CdIn2GeO6 (P-6m2), at 7.5 GPa | MACE-MPA-0 (machine-learned potential) | cell volume per atom: 13 A^3/atom
Ti₂W₂AlC₃ (P3m1, No. 156), -1% uniaxial strain parallel to [0001] | r2SCAN meta-GGA | cell volume per atom: 12 A^3/atom
CdHF (F-43m) | r2SCAN meta-GGA | cell volume per atom: 12 A^3/atom
AuIn (Pm3̄m, No. 221) | r2SCAN meta-GGA | cell volume per atom: 21 A^3/atom
Ga₃NSb₂ (Imm2, No. 44) | DFT (PBE) | cell volume per atom: 23 A^3/atom
3R-tungsten disulfide, ε_biax = +2% in the (101̄0) plane | SevenNet-l3i5+D3(BJ) (machine-learned potential) | cell volume per atom: 18 A^3/atom [expt.: unstrained WS2 (R3m): volume = 17.74 Å³/atom (diffraction)]
half-Heusler MgAuSn (F4̄3m, No. 216) | DFT (PBE) | cell volume per atom: 23 A^3/atom [expt.: volume = 21.95 Å³/atom (diffraction)]
Sc₂AlN₃ (C2/c, No. 15) | PET-MAD-S 1.6 (machine-learned potential) | cell volume per atom: 10 A^3/atom
RuNi (P4/mmm), +3% uniaxial strain along [100] | DFT (PBEsol) | cell volume per atom: 12 A^3/atom
ZrHfTi2O8 (P-1), +2% biaxial strain in the (001) plane | DFT (PBE) | cell volume per atom: 12 A^3/atom
RuAl₄ (C2/m, No. 12), at 10 GPa | DFT (PBE) | cell volume per atom: 14 A^3/atom
InGa2P3 (Cmc21), -1% uniaxial strain along [100] | DFT (PBE) | cell volume per atom: 22 A^3/atom